Simulation summary

Compound, Space group, Functional, Remark, Highest Γ-point phonon frequency [cm-1], measured
orthorhombic Ni1 Si1, "Pmmn, No. 59", hybrid DFT (HSE06), without LO-TO splitting, 420, "Ni1 Si1 (Pnma): highest zone-centre phonon 398 cm⁻¹ (film, Raman scattering at room temperature)"